{"formula": "spinel magnesium gallate", "case": "at 6 gigapascals", "xc": "CHGNet 0.3.0 (machine-learned potential)", "atomic volume [Å³ per atom]": 10.4}
{"formula": "KTlF4", "sg": "I4/mcm", "xc": "SevenNet-0 (machine-learned potential)", "remark": "without LO-TO splitting", "ω_max(Γ) [cm^-1]": 409}
{"formula": "orthorhombic barium hydride", "case": "uniaxial [100] strain of +2.4%", "xc": "DFT-PBEsol", "E_strain [meV per atom]": 0.921, "stress along the uniaxial loading direction (positive for tension) [GPa]": 0.848}
{"formula": "LaSc2RuO6", "sg": "R3", "xc": "DFT-HSE06", "maximum site-projected spin moment [Bohr magnetons]": 0.857}
{"formula": "InGaAlP3", "sg": "Imm2", "case": "+1.5% biaxial strain parallel to (001)", "xc": "PBE0@PBE", "computed E_gap [eV]": 2.68}
{"formula": "rubidium aluminate", "sg": "Fd-3m", "xc": "DFT-PBEsol", "atomic volume [Å³ per atom]": 16.3, "measured": "volume = 15.47 Å³/atom (diffraction)"}
{"formula": "Fe2HfTiO6", "sg": "R3", "case": "at 1.5 gigapascals", "xc": "MACE-MPA-0 (machine-learned potential)", "remark": "doubtful: it relaxed to a cell whose proportions differ from the given one's by over 8%", "atomic volume [Å³ per atom]": 11.5}
{"formula": "Hf3Si3N8", "sg": "R-3m", "xc": "GLLB-SC", "computed E_gap [eV]": 3.10}
{"formula": "MgZn2In2O6", "sg": "R3m", "case": "+1.6% biaxial strain in the (0001) plane", "xc": "DFT-PBEsol", "cell parameter a [Å]": 3.475, "c lattice constant [Å]": 41.07, "density [g/cc]": 5.577, "mean nearest-neighbor separation [Å]": 2.009, "shortest Zn–neighbor distance in the first coordination shell [Å]": 1.941, "maximum distance from Zn to its first-shell neighbors [Å]": 2.075}
{"formula": "La2TiFeO6", "sg": "R-3", "xc": "DFT-PBEsol", "cell parameter a [Å]": 5.599, "c lattice constant [Å]": 13.25, "density [g/cc]": 6.613, "mean nearest-neighbor separation [Å]": 2.052, "shortest Ti–neighbor distance in the first coordination shell [Å]": 1.957, "maximum distance from Ti to its first-shell neighbors [Å]": 1.957}
{"formula": "zincblende SiGe", "xc": "DFT (LDA)", "ΔE relative to R-3m [meV per atom]": 6.49}
{"formula": "GaAlAs2", "sg": "P3m1", "xc": "DFT-PBEsol", "cell parameter a [Å]": 4.000, "c lattice constant [Å]": 6.587, "density [g/cc]": 4.484, "mean nearest-neighbor separation [Å]": 2.454}
{"formula": "Ga4PAs3", "sg": "Amm2", "case": "+3% biaxial strain in the (001) plane", "xc": "PBE0@PBE", "computed E_g^dir [eV]": 1.735, "measured": "Ga4PAs3 (alloy, F-43m): band gap = 1.72 eV (film, photoluminescence)"}
{"formula": "RuCo2NiSi4", "sg": "R-3m", "xc": "MACE-MPA-0 (machine-learned potential)", "lowest zone-centre optic mode frequency (negative when imaginary) [cm^-1]": 51.51}
{"formula": "HfWTi2C4", "sg": "C2/m", "xc": "DFT-PBE", "atomic volume [Å³ per atom]": 10.8}
{"formula": "2H-SiC", "sg": "P63mc", "case": "+0.75% biaxial strain in the (0001) plane", "xc": "GFN1-xTB (tight binding)", "remark": "without LO-TO splitting", "ω_max(Γ) [cm^-1]": 708, "measured": "unstrained SiC (3-layer polytype, F-43m): highest zone-centre phonon = 795 cm⁻¹ (Raman)"}
{"formula": "CrNiSb", "sg": "P-62m", "case": "+0.5% biaxial strain parallel to (0001)", "xc": "PET-OMat-S (machine-learned potential)", "E_strain [meV per atom]": 0.299, "half-trace of the in-plane stress tensor (compression negative) [GPa]": 0.571}
{"formula": "YScAlN3", "sg": "Imm2", "xc": "DFT-r2SCAN", "ΔH_f [eV/atom]": -1.64}
{"formula": "Ca2LaIrO6", "sg": "R-3", "xc": "DFT-PBE", "atomic volume [Å³ per atom]": 14.4}
{"formula": "CZTS", "sg": "I-4", "case": "uniaxial [001] strain of -0.8%", "xc": "DFT-PBE", "E_strain [meV per atom]": 0.240, "stress along the uniaxial loading direction (positive for tension) [GPa]": -0.408}
{"formula": "Ca2InTaO6", "sg": "I4/m", "xc": "MACE-MPA-0 (machine-learned potential)", "ΔH_f [eV/atom]": -2.80}
{"formula": "cubic zirconium nitride", "xc": "WC", "B_0 [GPa]": 266, "measured": "bulk modulus = 248 GPa"}
{"formula": "Fe6PtGe", "sg": "P4/mmm", "xc": "SevenNet-l3i5 (machine-learned potential)", "remark": "doubtful: it relaxed to a cell whose proportions differ from the given one's by over 8%", "lowest zone-centre optic mode frequency (negative when imaginary) [cm^-1]": -37.18}
{"formula": "Pb5STe4", "sg": "I4/mmm", "xc": "DFT-PBE", "reciprocal of the direction-averaged inverse hole effective mass [m₀]": 0.141}
{"formula": "Al3NPAs", "sg": "P3m1", "xc": "PET-MAD-S 1.6 (machine-learned potential)", "G_VRH [GPa]": 46.00, "Young's modulus (Voigt–Reuss–Hill average) [GPa]": 118.8, "elastic tensor component C11 [GPa]": 143.8, "elastic tensor component C12 [GPa]": 63.32, "elastic tensor component C13 [GPa]": 57.06, "elastic tensor component C33 [GPa]": 222.2}
{"formula": "Fe3CoPt3Ni", "sg": "P2/m", "xc": "DFT-PBEsol", "average DOS within approximately ±0.2 eV of the Fermi level [states/eV per atom]": 0.758, "electron spin polarization in an energy window around E_F [%]": -44.49, "maximum site-projected spin moment [Bohr magnetons]": 2.808}
{"formula": "Cd4HgZnS6", "sg": "Cm", "case": "at 3 GPa", "xc": "DFT (LDA)", "CBM effective mass [m₀]": 0.08}
{"formula": "MgLa2S4", "sg": "Fd-3m", "case": "at 4.5 gigapascals", "xc": "DFT-PBEsol", "remark": "without LO-TO splitting", "ω_max(Γ) [cm^-1]": 328}
{"formula": "ScYAl2O6", "sg": "I-42m", "xc": "SevenNet-0+D3(BJ) (machine-learned potential)", "lowest zone-centre optic mode frequency (negative when imaginary) [cm^-1]": -218.5}
{"formula": "MnFePtCo", "sg": "P4mm", "case": "+2.4% biaxial strain parallel to (100)", "xc": "PET-OMat-S (machine-learned potential)", "atomic volume [Å³ per atom]": 13.5}
{"formula": "PtPd2NiSi4", "sg": "Pm", "case": "uniaxial [100] strain of +1%", "xc": "DFT-PBE", "computed E_gap [eV]": 0.00}
{"formula": "Sn3GeS4", "case": "free-standing 2D crystal", "xc": "r2SCAN+rVV10", "computed E_gap [eV]": 1.32}